Simulation summary

Task: estimate the HSEsol result for a free-standing 2D crystal of hexagonal SnSSe (P6$_{3}$mc) (number of layers: 1).
Answer: theoretical band gap 1.60 eV
In the lab, SnSSe (alloy, P-3m1) shows a band gap of 1.59 eV (nanostructure, diffuse reflectance).

Q: What does LDA give for a free-standing 2D crystal of 1T-TiSe$_{2}$ (thickness of 2 layers)?
A: The density of states within about 0.2 eV of the Fermi level is 0.300 states/eV per atom.

Q: What does rev-vdW-DF2 give for the point defect Sb$_{\mathrm{Se}}$ (next to 3 Mo) in trigonal MoTaS$_{2}$Se$_{2}$ (P3m1) (on 1 of 8 sublattice sites) (remark: doubtful)?
A: The density of states within about 0.4 eV of the Fermi level is 0.529 states/eV per atom.

Q: What does PBEsol give for the (110) surface of orthorhombic Ni$_{2}$PtFe (Imma) (4.2 Å thick film)?
A: The net magnetic moment is 1.16 μB/atom.

Q: What does PBE give for the (110) surface of tetragonal CuNiCo (I4mm) (3.5 Å thick film)?
A: The surface energy is 1.98 J/m2.

Q: What does PBE+D3(BJ) give for a sheet of InTe (P-6m2) (2 layers)?
A: The hole mass (harmonic mean over directions) is 1.084 m_e.

Q: What does PBE give for the (110) surface of zinc-blende AlP (F-43m) (7.8 Å film)?
A: The electron affinity is 4.32 eV.

Task: estimate the GFN1-xTB (tight binding) result for the point defect H$_{\mathrm{i}}^{0}$ in trigonal TiS$_{2}$ (P$\bar{3}$m1) (supercell size: 27 atoms) (remark: doubtful: it relaxed to a cell whose proportions differ from the given one's by over 8%).
Answer: density of states within about 0.4 eV of the Fermi level 0.556 states/eV per atom